First-principles data

crystal  symmetry  system  functional  remark  electron work function [eV]  lab value
Al$_3$NiPd  P3m1, No. 156  (11$\bar{2}$0) slab, 4.1 Å slab  PBE  -  4.40  -
Mo$_2$Si$_6$W  C222, No. 21  (001) slab, 19.7 Å slab  SCAN  -  4.21  -
TiVGeSi3  C2  (100) surface, 8.3 Å film  WC  -  4.21  -
NiRu  P4/mmm, No. 123  (101) slab, 10.6 Å slab  PBE  -  5.09  -
AlNbRu$_2$  Fm$\bar{3}$m, No. 225  (110) slab, 8.7 Å slab  rev-vdW-DF2  -  4.71  -
graphite (carbon)  P6$_3$/mmc, No. 194  2D slab, N = 3 layers  revTPSS  doubtful  4.19  C (graphene, P63/mmc): work function = 4.34 eV (monolayer, film)
MoAl5  P6322  (10-10) surface, 4.2 Å film  PBEsol  -  4.46  -
N$_2$TaW  P3m1, No. 156  (11$\bar{2}$0) slab, 9.1 Å slab  vdW-DF2  -  4.22  -